Computed values

FeMn in R-3m | MEAM (force field) (remark: not the ground state) | volume 12.1 A^3/atom
Co3CuNi4 in Cm, (001) biaxial strain, ε = +1.5% | EAM (force field) | volume 11.3 A^3/atom
Cu5Au5Sn2 in P2, external pressure of 2.5 GPa | SevenNet-l3i5 (machine-learned potential) | volume 16.1 A^3/atom
Ag2ZnSiO4 in Pc | DFT (PBEsol) | volume 12.8 A^3/atom; vs expt.: volume = 12.98 Å³/atom (diffraction)
BeCu2GeS4 in Aem2 | DFT (PBEsol) (remark: doubtful: it relaxed to a cell whose proportions differ from the given one's by over 8%) | volume 16.9 A^3/atom
Pb2Zr3O8 in C2/m, +1.5% biaxial strain in the (010) plane | DFT (PBEsol) | volume 15.9 A^3/atom
cubic potassium niobate, under uniaxial strain of -1% in the [001] direction | hybrid DFT (HSE06) | volume 12.5 A^3/atom; vs expt.: unstrained KNbO3 (P4mm): volume = 12.98 Å³/atom (diffraction)
Sc2Hf2Pd9Pt3 in Cm | DFT (PBEsol) | volume 15.4 A^3/atom
A-type yttrium oxide, under uniaxial strain of -3.6% in the [1-100] direction | hybrid DFT (HSE06) | volume 13.4 A^3/atom; vs expt.: unstrained Y2O3 (Ia-3): volume = 14.81 Å³/atom (diffraction)
PdCo3SiGe3 in Cm | r2SCAN+rVV10 | volume 13.3 A^3/atom
InSe (indium monoselenide) in P41212 | MACE-MPA-0 (machine-learned potential) | volume 37.7 A^3/atom
CaSbS3 in R-3 | DFT (LDA) | volume 24.5 A^3/atom
RuCoSi4 in R-3m, external pressure of 20 GPa | PET-OMat-S (machine-learned potential) | volume 12.7 A^3/atom
ZnWSe4 in Pnc2 | PET-OMAD-S (machine-learned potential) | volume 20.7 A^3/atom
SrCuO6I in P-31m | MACE-MPA-0 (machine-learned potential) | volume 15.4 A^3/atom
Mg2Sn2STe3 in P4mm | DFT (r2SCAN) | volume 27.9 A^3/atom